Computed values

Formula & Symmetry & Functional & Result & lab value \\
\hline
rock-salt TmAs & Fm-3m, no. 225 & revPBE+D3 & formation energy -1.6 eV/atom & formation enthalpy = -72.8 kcal/mol (NaCl structure) \\
orthorhombic SiP & - & r2SCAN-L & volume 22 Å³/atom & volume = 20.64 Å³/atom (293 K, diffraction) \\
BaYb2CuO5 & Pnma & revPBE+D3 & volume 13 Å³/atom & volume = 13.28 Å³/atom (diffraction) \\
rock-salt RbH & Fm-3m, no. 225 & PBE0 & computed least direct gap 4.62 eV & optical gap = 4.91 eV (at an unstated temperature, by optical transmission) \\